Q: What does HSE06@PBE give for an atomically thin sheet of Bi₄SeTe₅?
A: The calculated band-gap energy is 1.39 eV.

Task: estimate the r2SCAN result for cotunnite-type PbF₂.
Answer: hole eff. mass (directional harmonic avg.) 1.764 mₑ

Q: What does PBEsol+D3 give for Zn₄S₃O (space group Cm) (-2.4% biaxial strain parallel to (010))?
A: The electron band mass is 0.20 mₑ.

Task: estimate the PBEsol result for ZnCu (space group P4mm) (remark: doubtful).
Answer: N(E) within ~0.2 eV of EF 0.239 states/eV per atom

Task: estimate the PBEsol result for Ga₂InN₃ (space group R3) (+0.8% [0001] uniaxial strain).
Answer: hole eff. mass (directional harmonic avg.) 0.271 mₑ, elastic strain energy 0.656 meV per atom and uniaxial stress (tension positive) 2.186 GPa

Q: What does HSE06@PBE give for CsCNS (space group Pnma) (shear strain of +2.4% between the [010] and [001] directions)?
A: The calculated minimum direct band gap is 5.367 eV.

Q: What does LAK give for MoAl (space group Cmme)?
A: The N(E) within ~0.2 eV of EF is 0.607 states/eV per atom and the ⟨vF⟩ is 4.909 10⁵ m/s.

In experiments on YTaO4 (P2/c), the optical gap is 5.1 eV (at an unstated temperature, from absorption and luminescence, on a powder).
Task: estimate the PBE0@PBE result for YTaO4 (space group P21).
Answer: calculated band-gap energy 5.71 eV

Task: estimate the MACE-MPA-0 (machine-learned potential) result for FeNiB (space group Fmmm) (-1.5% (100) biaxial strain, out-of-plane dimension fixed).
Answer: elastic strain energy 7.505 meV per atom and average in-plane normal stress (+ tensile, − compressive) -9.307 GPa

Task: estimate the PBE result for AuCl (space group P6₃mc) (remark: doubtful: it relaxed to a cell whose proportions differ from the given one's by over 8%).
Answer: lowest Γ-point phonon frequency excluding acoustic modes (imaginary reported as negative) -75.91 cm-1

Task: estimate the optB88-vdW result for Ti₄CN (space group I4̄m2) (-0.5% biaxial strain parallel to (001)).
Answer: N(E) within ~0.2 eV of EF 0.529 states/eV per atom

Task: estimate the SevenNet-0 (machine-learned potential) result for KPbAs (space group P4₂/mmc) (remark: without LO-TO splitting).
Answer: top zone-centre optical mode 272 cm-1

Task: estimate the PBE result for Cs₄BiNbBr₁₂ (space group R3̄m) (remark: without LO-TO splitting).
Answer: top zone-centre optical mode 247 cm-1

Task: estimate the PBE result for Pb₂ZrTiO₆ (space group P4mm).
Answer: mean atomic volume 14.3 Å3/atom

Task: estimate the PBEsol result for WNbAl10 (space group P312) (-1% uniaxial strain along [0001]).
Answer: average Poisson strain 0.236 %

Task: estimate the rigid-ion Morse (force field) result for GeSiO₄ (space group I4₁md) (+0.75% [001] uniaxial strain).
Answer: elastic strain energy 0.689 meV per atom and uniaxial stress (tension positive) 3.264 GPa

In experiments on Al0.75Ga0.25N (alloy, wurtzite, P63mc), the band gap is 5.25 eV (film, 300 K, deep-UV photoluminescence).
Task: estimate the PBEsol result for GaAl₃N₄ (space group C2/m) (-2% biaxial strain parallel to (001)).
Answer: calculated minimum direct band gap 2.959 eV

Q: What does PBE give for SrGa2Sn2 (space group Imm2)?
A: The ΔEf is -0.28 eV atom⁻¹.

Task: estimate the PET-OMat-S+D3(BJ) (machine-learned potential) result for CuTaS₃ (space group Pnma) (+1.2% biaxial strain parallel to (001)).
Answer: elastic strain energy 1.951 meV per atom and average in-plane normal stress (+ tensile, − compressive) 1.360 GPa

Q: What does MACE-MPA-0 (machine-learned potential) give for MnFe3 (space group P2/m)?
A: The K0 is 117 GPa.

Task: estimate the r2SCAN result for Ti3C2Ge (space group P63/mmc) (at 1.5 GPa).
Answer: volumetric change -0.778 %

Task: estimate the PBE result for HfTiN₂ (space group Pmmn) (+1.5% biaxial strain parallel to (001)).
Answer: mean atomic volume 11.0 Å3/atom

Q: What does PBE give for Ti₂GaAl (space group Pmmm) (-1% biaxial strain parallel to (001))?
A: The mean atomic volume is 15.8 Å3/atom.

Q: What does PBE give for an atomically thin sheet of Hf₃S₅Te?
A: The CBM depth below vacuum is 4.93 eV.